Computed values

Crystal  Symmetry  Case  lab value  Method  Remark  Result
trigonal Ca3Al3Si2TaO14  P321  -  -  HSE06  -  highest Γ-point phonon frequency of the simulation cell 1008 cm-1
monoclinic GeSi3  P2/m  -  Si0.75Ge0.25 (alloy, amorphous): thermal conductivity 0.76 W/(m K) (298 K, cross-plane, sputtered film)  r²SCAN  -  lowest zone-center optical phonon frequency (negative if imaginary) 89.57 cm-1; mean phonon thermal conductivity κ_ph at a temperature of 300 K 64.26 W/(m K); κ_l,avg (300 K, no isotope scattering) 72.56 W/(m K)
rhombohedral Zr2ZnGa3  R-3m  -  -  r²SCAN+SOC  -  formation energy per atom -0.6 eV/atom
triclinic AgBi3S6  P-1  +1.6% uniaxial strain along [010]  -  LDA  -  lowest zone-center optical phonon frequency (negative if imaginary) 26.11 cm-1
monoclinic Li3BiSe3S  Cm  -  -  r²SCAN  -  direction-averaged hole mass m_h (harmonic mean) 0.646 m0
rhombohedral HgZn4STe4  R3m  +0.5% uniaxial strain along [1-100]  -  r²SCAN+D3(BJ)  -  volume per atom 28 Å³ per atom
tetragonal NiAgIn4  P4/mmm  -  -  SevenNet-0 (machine-learned potential)  -  formation energy per atom -0.1 eV/atom
tetragonal LuCo2Ge2  I4/mmm  +3% uniaxial strain along [001]  -  GGA-PBEsol  -  DOS near E_F (about ±0.2 eV) 0.499 states/eV per atom; energy difference ΔE with respect to the unstrained lattice 6.161 meV/atom; uniaxial stress (+ tensile, − compressive) 4.811 GPa
orthorhombic LaCu2Si2  Fmmm  -  LaCu2Si2 (I4/mmm): Debye temperature 410 K (polycrystal, calorimetric, low-temperature specific heat by thermal relaxation)  PET-OMAD-S (machine-learned potential)  -  elastic-constant Debye temperature T_D 406.8 K
monoclinic lanthanum disilicate (La2Si2O7)  C2/m  -  -  GGA-PBEsol  without LO-TO splitting  highest-frequency Γ mode without LO–TO splitting 1001 cm-1
IrAl5  Pmmm  +0.8% biaxial strain in the (010) plane  -  rev-vdW-DF2  -  DOS near E_F (about ±0.2 eV) 0.360 states/eV per atom
tetragonal BaCuSn3  I4mm  +1% biaxial strain in the (100) plane  -  MACE-MPA-0 (machine-learned potential)  without LO-TO splitting  highest-frequency Γ mode without LO–TO splitting 159 cm-1
tetragonal Hg4SeSPo2  I-4  -  -  PET-MAD-S 1.6+D3(BJ) (machine-learned potential)  -  elastic stiffness coefficient c44 14.38 GPa; Poisson's ratio from the Hill-averaged bulk and shear moduli 0.405; longitudinal sound velocity v_l (polycrystalline) 2.568 km/s; aggregate shear-wave velocity V_S 1.026 km/s; elastic-constant Debye temperature T_D 108.8 K
monoclinic ZrSnO4  Pc  -  -  GGA-PBEsol  -  lowest zone-center optical phonon frequency (negative if imaginary) 127.1 cm-1
tetragonal SrAgAl6  P4/mmm  -  -  r²SCAN+SOC  -  formation energy per atom -0.2 eV/atom
orthorhombic Ba3SrAsBiO  Imm2  -  -  GGA-PBEsol  -  CBM effective mass 0.16 m0